Simulation summary

In the lab, HgI2 (P42/nmc) at ambient pressure shows a band gap of 2.15 eV (298 K). When yellow mercury diiodide (Cmc2<sub>1</sub>, orthorhombic) (under 1 GPa) is calculated with DD-PBE0, the calculated smallest direct gap is 3.260 eV.
We ran DFT-PBEsol on Ba<sub>2</sub>CuN<sub>2</sub> (I4/mmm, tetragonal) and found that its phonon-limited resistivity at 300 K is 43.3 μΩ cm.
When SnSiGe<sub>2</sub> (P-4m2, tetragonal) (-0.75% equibiaxial strain in (001)) is calculated with PBEsol on HSE06 bands + spin-orbit coupling, the electron mobility at 300 K (mean over directions) is 2952 cm²/(V s), the electron mobility at 300 K (in the strained plane, on average) is 2696 cm²/(V s), the electron mobility at 300 K (normal to the strained plane) is 3466 cm²/(V s) and the hole mobility at 300 K (in the strained plane, on average) is 3855 cm²/(V s).
When Nb<sub>2</sub>Te (P4/nmm, tetragonal) is calculated with r2SCAN+D3(BJ), the density of states within about 0.4 eV of the Fermi level is 0.625 states/eV per atom.
When LaCu2AsP (I4mm) is calculated with DFT (LDA), the density of states within about 0.2 eV of the Fermi level is 0.332 states/eV per atom.
When Sr<sub>2</sub>MgS<sub>3</sub> (P-3m1, trigonal) is calculated with DFT (r2SCAN), the volume is 24.0 Å³ per atom.
We ran hybrid DFT (HSE06) on Ba<sub>2</sub>CdBiAs (Cmc2<sub>1</sub>, orthorhombic) and found that its electron effective mass is 0.11 electron masses.
We ran DFT-PBEsol on Ga<sub>3</sub>Al<sub>3</sub>B<sub>2</sub>As<sub>8</sub> (R3m, rhombohedral) (remark: without LO-TO splitting) and found that its highest zone-center phonon is 649 cm⁻¹.
When Ti<sub>3</sub>TaAl<sub>4</sub> (C2/m, monoclinic) is calculated with DFT (r2SCAN), the phonon-limited resistivity at 300 K is 20.0 μΩ cm.
We ran WC on NaLaTe2 (R3m) and found that its volume is 34.8 Å³ per atom.
When layered LiRhO2 (R-3m) is calculated with DFT-PBEsol, the lowest optical phonon at the zone centre (negative if imaginary) is 149.0 cm⁻¹.
When NbPt<sub>2</sub> (Immm, orthorhombic) is calculated with DFT-PBEsol, the formation energy is -0.74 eV per atom.
When Mg<sub>2</sub>PH (R-3m, rhombohedral) is calculated with PET-MAD-S 1.6+D3(BJ) (machine-learned potential), the lowest optical phonon at the zone centre (negative if imaginary) is 231.0 cm⁻¹.
When TiAg<sub>5</sub> (P4/mmm, tetragonal) is calculated with hybrid DFT (HSE06), the bulk modulus is 94 GPa.
We ran HSE12s on SrMgCdN<sub>2</sub> (I4mm, tetragonal) (same cell size and shape as SrMgZnN<sub>2</sub>) and found that its calculated smallest direct gap is 1.405 eV.
We ran DFT (LDA) on NaGaIn<sub>2</sub>F<sub>6</sub> (R-3m, rhombohedral) and found that its volume is 13.9 Å³ per atom.
We ran DFT (r2SCAN) on LiNbO3-type ZnGeO3 (R3c) (-2% uniaxial strain along [11-20]) and found that its static dielectric constant is 17.3.
When Cd3S2Se (Immm) (at 1.5 GPa) is calculated with CHGNet 0.3.0 (machine-learned potential), the volume is 21.3 Å³ per atom.
We ran hybrid DFT (HSE06) on HfScZnGa (F-43m, cubic) and found that its density of states within about 0.2 eV of the Fermi level is 0.346 states/eV per atom and its mean Fermi velocity is 3.970 10⁵ m/s.
When LaPtP (I4<sub>1</sub>md, tetragonal) is calculated with HSE12s, the volume is 21.0 Å³ per atom.
When BaCaPI (R3m, rhombohedral) is calculated with ωB97X, the calculated band gap is 6.66 eV.
We ran hybrid DFT (HSE06) on CaPt<sub>3</sub>B (P4mm, tetragonal) and found that its volume is 15.6 Å³ per atom.
When CsK2Br3 (P-3m1) is calculated with DFT-PBEsol, the hole mass (harmonic mean over directions) is 1.396 m_e, the shear modulus (Hill average) is 7.10 GPa, the Young's modulus (Hill average) is 18.24 GPa, the elastic constant C11 is 22.57 GPa and the elastic constant C12 is 7.87 GPa.
When LuMo<sub>5</sub> (P4/mmm, tetragonal) is calculated with PET-OMat-S (machine-learned potential), the elastic constant C44 is 62.78 GPa, the Poisson's ratio (Hill average) is 0.316, the longitudinal speed of sound in a polycrystal is 5.071 km/s, the transverse speed of sound in a polycrystal is 2.631 km/s and the elastic Debye temperature is 340.0 K.
We ran hybrid DFT (HSE06) on ScAgCuSn (F-43m, cubic) and found that its formation energy is -0.31 eV per atom.
When Cs<sub>2</sub>KCo<sub>3</sub>Se<sub>6</sub> (C2/m, monoclinic) (+1.2% equibiaxial strain in (100)) is calculated with HLE16, the calculated band gap is 0.65 eV.
Experimentally, unstrained HfO2 (phase not stated) has a thermal conductivity of 1.67 W/(m K) (311 K). When hafnium(IV) oxide (Pca2<sub>1</sub>, orthorhombic) (-1% equibiaxial strain in (001)) is calculated with DFT-PBEsol, the lowest optical phonon at the zone centre (negative if imaginary) is 122.8 cm⁻¹, the mean lattice thermal conductivity at 300 K is 12.86 W/(m K) and the mean lattice thermal conductivity at 300 K with a single isotope of each element is 12.90 W/(m K).
In experiments on BaNiO3 (P63/mmc), a = 5.635, c = 4.804 Å (hexagonal, powder X-ray diffraction). We ran hybrid DFT (HSE06) on 2H-barium nickel trioxide and found that its lattice constant a is 5.645 Å, its lattice constant c is 4.775 Å, its density is 6.150 g/cm³, its mean distance to the nearest neighbour is 2.050 Å, its shortest distance from Ni to its first shell of neighbours is 1.855 Å and its longest distance from Ni to its first shell of neighbours is 1.855 Å.
We ran DFT (r2SCAN) on GaAl<sub>4</sub>N<sub>5</sub> (Immm, orthorhombic) (uniaxially strained by -1.5% along [010]) and found that its lowest optical phonon at the zone centre (negative if imaginary) is 157.6 cm⁻¹, its mean lattice thermal conductivity at 300 K is 31.68 W/(m K) and its mean lattice thermal conductivity at 300 K with a single isotope of each element is 31.91 W/(m K).
In experiments on MgNb2O6 (Pbcn), the optical gap is 4.2 eV (single crystal, 15 K, optical absorption edge). When magnesium metaniobate (C2/m, monoclinic) is calculated with hybrid DFT (HSE06), the calculated band gap is 5.61 eV.
We ran DFT-PBEsol on cadmium zirconate (Pnma, orthorhombic) and found that its calculated band gap is 2.61 eV.
When LaAgZnSb<sub>2</sub> (P3m1, trigonal) is calculated with DFT-PBEsol, the lowest optical phonon at the zone centre (negative if imaginary) is 41.06 cm⁻¹.